1. Cs2PtF6 (space group Fm-3m), on the lattice of Cs2NiF6: vdW-DF calculated bandgap 2.5 eV
2. YOI (space group R-3m), +2.4% biaxial strain in the (0001) plane: v2-sregTM calculated bandgap 2.4 eV
3. PdSi2 (space group Pnnm, no. 58): hybrid DFT (HSE06) calculated bandgap 0.0 eV
4. Ba2AuN (space group Cmcm, no. 63), (001) in-plane biaxial strain of -2%: vdW-DF-cx calculated bandgap 0.0 eV
5. Sr2GeO4 (space group Fddd, no. 70), +1.6% strain applied along the [100] axis: HSEsol calculated bandgap 5.0 eV
6. 2H-TaSe2 (space group P63/mmc), -2.4% uniaxial strain along [1-100]: HSE06+D3(BJ) calculated bandgap 0.0 eV [lab value: unstrained TaSe2 (P63/mmc): band gap = 0 eV (a metal, no gap)]
7. WAlO4 (space group C2/m, no. 12), (100) in-plane biaxial strain of +1%: DFT (PBEsol) calculated bandgap 1.1 eV
8. SiTe2 (space group Pa-3, no. 205): HISS calculated bandgap 0.0 eV
9. Ga2AlBP3Sb (space group P3m1, no. 156), (0001) in-plane biaxial strain of -0.75%: r²SCAN-L calculated bandgap 0.0 eV
10. ZnSiO3 (space group Ibam, no. 72), -1% strain applied along the [001] axis: mBJ calculated bandgap 6.0 eV
11. Cd2MgS3 (space group Cc, no. 9): r²SCAN0 calculated bandgap 3.9 eV
12. SrNiGa3 (space group I4mm, no. 107): PBEsol+DMFT calculated bandgap 0.0 eV
13. C2H6Cd (space group P21/c, no. 14), constrained to the C2H6Zn lattice: HSE06+D3(BJ) calculated bandgap 4.6 eV
14. Na2ScBiSe2S2 (space group P2/m), +1.5% biaxial strain in the (001) plane: LC-ωPBE calculated bandgap 6.6 eV
15. In3Sb2As (space group I4/mmm, no. 139), +1.6% strain applied along the [110] axis: DFT (r2SCAN) calculated bandgap 0.0 eV
16. Ba3As2Sb (space group P-62m, no. 189), (10-10) in-plane biaxial strain of -1.2%: hybrid DFT (HSE06) calculated bandgap 0.8 eV